1. W₂Au (Cmme, no. 67): OFR2 net spin moment 0.00 Bohr magnetons per atom
2. lutetium(III) telluride (Fddd, no. 70): r2SCAN net spin moment 0.00 Bohr magnetons per atom
3. Ba3Ca3CuSb2 (P-62m): r2SCAN net spin moment 0.00 Bohr magnetons per atom
4. Heusler Co2FeSn (Fm-3m): r2SCAN net spin moment 1.50 Bohr magnetons per atom; vs experimental value: Co2FeSn (Fm-3m): saturation moment per atom = 1.295 μB (film, 5 K, magnetometry)
5. ordered Sn₀.₅Ge₀.₂₅Si₀.₂₅ (I4̄2d, no. 122): r2SCAN net spin moment 0.00 Bohr magnetons per atom
6. LiPdBi (P6₃/mmc, no. 194): r2SCAN+rVV10 net spin moment 0.00 Bohr magnetons per atom
7. Ru₃OsP₄ (Pm, no. 6): r2SCAN net spin moment 0.03 Bohr magnetons per atom
8. Be₂B₂O₅ (P2₁, no. 4): HSE06 net spin moment 0.00 Bohr magnetons per atom
9. Sb₄Te₂Se (R3̄m, no. 166): r2SCAN+rVV10 net spin moment 0.00 Bohr magnetons per atom
10. Tb₁₄As₄Se₁₅ (P1, no. 1): r2SCAN+rVV10 (remark: 4f moments left out) net spin moment 0.00 Bohr magnetons per atom
11. Sc₂Zr₃HgB₈Bi (P3m1, no. 156): r2SCAN net spin moment 0.00 Bohr magnetons per atom
12. PbMoSbO4 (P42/m): r2SCAN+U+rVV10 net spin moment 0.00 Bohr magnetons per atom
13. Ta₃Au₄ (P4/nmm, no. 129): r2SCAN net spin moment 0.00 Bohr magnetons per atom
14. Co2OsAl3 (P-3m1): r2SCAN (remark: the magnetic order is undecided) net spin moment 0.00 Bohr magnetons per atom
15. Li₁₇Zr₉N₁₇ (P3m1, no. 156): r2SCANh net spin moment 0.00 Bohr magnetons per atom
16. Bi₂₅VO₄₀ (C2, no. 5): r2SCAN net spin moment 0.00 Bohr magnetons per atom
17. CsSrMnCrN₄ (Pbcm, no. 57): r2SCAN (remark: the magnetic order is undecided) net spin moment 0.04 Bohr magnetons per atom
18. RbIn₃As₂Te₂ (I4̄m2, no. 119): r2SCAN+rVV10 net spin moment 0.00 Bohr magnetons per atom
19. Pd2IrTe3 (Pnma): r2SCAN net spin moment 0.00 Bohr magnetons per atom
20. Hf₃ZnC₂Bi (P2/m, no. 10): r2SCAN net spin moment 0.00 Bohr magnetons per atom
21. YFe₃Ge₂ (P6/mmm, no. 191): r2SCAN net spin moment 0.00 Bohr magnetons per atom
22. NaAuIn₃Pb (P4/nmm, no. 129): r2SCAN net spin moment 0.00 Bohr magnetons per atom
23. Nb₃O₇F (Cmmm, no. 65): r2SCAN+rVV10 net spin moment 0.00 Bohr magnetons per atom
24. Ho2Ti2O7 (Fd-3m): HSE06 (remark: 4f moments left out) net spin moment 0.00 Bohr magnetons per atom
25. YSn₂O₃Cl (P4/nmm, no. 129): r2SCAN net spin moment 0.00 Bohr magnetons per atom
26. orthorhombic yttrium orthoferrite (Pnma, no. 62): PBEsol net spin moment 0.00 Bohr magnetons per atom
27. Ra8SnO6 (I4/mmm): r2SCAN net spin moment 0.00 Bohr magnetons per atom
28. ScSnTe₂ (R3̄m, no. 166): r2SCAN net spin moment 0.00 Bohr magnetons per atom
29. Ni₆As₇ (P6̄m2, no. 187): r2SCAN net spin moment 0.00 Bohr magnetons per atom
30. CaNi₂Ga (Pmma, no. 51): r2SCAN net spin moment 0.00 Bohr magnetons per atom
31. Cs₂LiAlAsP (C2/m, no. 12): r2SCAN+rVV10 net spin moment 0.00 Bohr magnetons per atom
32. magnesium metaborate (P2₁, no. 4): r2SCAN net spin moment 0.00 Bohr magnetons per atom